tetragonal Mn1 Se1 [P4/nmm]
functional: SOGGA
theoretical largest eigenvalue gap in the neighborhood of the Fermi level: 0.886 eV
theoretical energy gap between occupied and unoccupied states: 0.886 eV
experiment: Mn1 Se1 (NaCl type, Fm-3m): band gap 2.5 eV

LaGe2NbO8 [I-4], neutral Ge vacancy (site 2 of 2), 60-atom cell
functional: DFT-PBEsol
theoretical largest eigenvalue gap in the neighborhood of the Fermi level: 1.437 eV
theoretical energy gap between occupied and unoccupied states: 0.428 eV

tetragonal La1 Mo2 O8 Rb1 [P4/nnc]
functional: N12-SX
theoretical largest eigenvalue gap in the neighborhood of the Fermi level: 5.723 eV
theoretical energy gap between occupied and unoccupied states: 5.723 eV

monoclinic Ca1 Li1 Mg1 N3 Si1 [C2/m]
functional: r2SCAN+rVV10
theoretical largest eigenvalue gap in the neighborhood of the Fermi level: 3.418 eV
theoretical energy gap between occupied and unoccupied states: 3.418 eV
experiment: Ca1 Li1 Mg1 N3 Si1 (C2/m): band gap 4.6 eV (powder, doped, UV/vis reflectance edge)

orthorhombic Ba4 Co1 O8 Ta1 [Cmmm], K on the Ba site (site 2 of 2), substituted fraction x = 1/12
functional: DFT-PBEsol
remark: doubtful
theoretical largest eigenvalue gap in the neighborhood of the Fermi level: 0.280 eV

triclinic Cu1 O3 Ti1 [P-1], N on the O site (site 3 of 3), substituted fraction x = 1/18
functional: HSEsol
remark: doubtful
theoretical largest eigenvalue gap in the neighborhood of the Fermi level: 1.693 eV

triclinic Ga2 Hg1 S2 Se2 [P1]
functional: DFT (LDA)
theoretical largest eigenvalue gap in the neighborhood of the Fermi level: 1.065 eV
theoretical energy gap between occupied and unoccupied states: 1.065 eV

tetragonal As1 Ba1 Cu1 S4 [I-4], neutral native S interstitial, supercell of 28 atoms
functional: M11
theoretical largest eigenvalue gap in the neighborhood of the Fermi level: 6.802 eV
theoretical energy gap between occupied and unoccupied states: 6.802 eV

orthorhombic ordered TiPtGe0.4Si0.6 [Imm2], Nb on the Ti site (site 1 of 3), substituted fraction x = 1/10
functional: DFT-HSE06
theoretical largest eigenvalue gap in the neighborhood of the Fermi level: 1.542 eV
theoretical energy gap between occupied and unoccupied states: 0.000 eV

In5Ga3P4As4 [R3m]
functional: DFT-HSE06
theoretical largest eigenvalue gap in the neighborhood of the Fermi level: 0.695 eV
theoretical energy gap between occupied and unoccupied states: 0.695 eV

orthorhombic Ge1 Hf1 O8 Ti2 [Pmm2], Sb on the Ge site, substituted fraction x = 1/4
functional: DFT-PBEsol
theoretical largest eigenvalue gap in the neighborhood of the Fermi level: 2.324 eV
theoretical energy gap between occupied and unoccupied states: 0.000 eV

orthorhombic La3 Nb1 O7 [C222_1], Sn on the Nb site, substituted fraction x = 1/4
functional: r2SCAN0
remark: doubtful
theoretical largest eigenvalue gap in the neighborhood of the Fermi level: 3.131 eV
experiment: undoped La3 Nb1 O7 (phase not stated): band gap 3.9 eV (powder)